orthorhombic Au3 Mo2 Pd3 [Pmmm, No. 47], superlattice with a 1 + 1 repeat; PBEsol; D(E) averaged from about 0.4 eV below to about 0.4 eV above EF: 1.083 states/eV per atom
Bi2 Pb2 S5, 2D sheet, bilayer, 0° twist, S over deeper-lying S; r2SCAN+rVV10; electron affinity (EA): 5.20 eV
delafossite AgInO2; r2SCAN+D4 (remark: doubtful); hole effective mass (harmonic mean over directions): 1.289 m_e
trigonal Co2 La1 Si2 Zr1 [P-3m1, No. 164]; MACE-MPA-0 (machine-learned potential); ΔHf: -0.69 eV atom⁻¹
Zr3Sn [P63/mmc]; PBEsol; V/N: 21.4 Å³ per atom [experiment: Zr3Sn (Pm-3n): volume = 22.31 Å³/atom (diffraction)]
orthorhombic Ni1 Rh2 W1 [Amm2, No. 38]; HSE06 (remark: doubtful: the average over energy may be far from the value at the Fermi level itself, and can even change the other way); D(E) averaged from about 0.4 eV below to about 0.4 eV above EF: 0.420 states/eV per atom
tetragonal Ge1 Ho1 Ti1 [P4/nmm, No. 129]; PBEsol+DMFT (remark: 4f levels left out); calculated band gap: 0.00 eV
trigonal Cu1 Mn1 Na1 Se1 Te1 [P3m1, No. 156], superlattice with a 2 + 2 repeat; BEEF-vdW; ΔHf: -0.50 eV atom⁻¹
tetragonal Fe1 Ga2 Ir4 Zn1 [P4/mmm, No. 123]; HISS; calculated band gap: 0.00 eV
tetragonal Ca2 Ge1 Pd4 Si2 Sn1 [P4mm, No. 99], superlattice with a 1 + 1 repeat; MACE-MPA-0 (machine-learned potential); compression modulus: 83 GPa
monoclinic As1 Li1 S1 Se1 [Pm, No. 6]; PBEsol; energy at which optical absorption first reaches 10 per micrometre: 0.704 eV; index of refraction at 589 nm: 2.258; index of refraction at 193 nm: 2.061; extinction coefficient at 193 nm: 1.837
monoclinic Al2 Ga2 S1 Se3 Te2 [Cm, No. 8], superlattice with a 1 + 1 repeat; PBEsol; hole effective mass (harmonic mean over directions): 0.446 m_e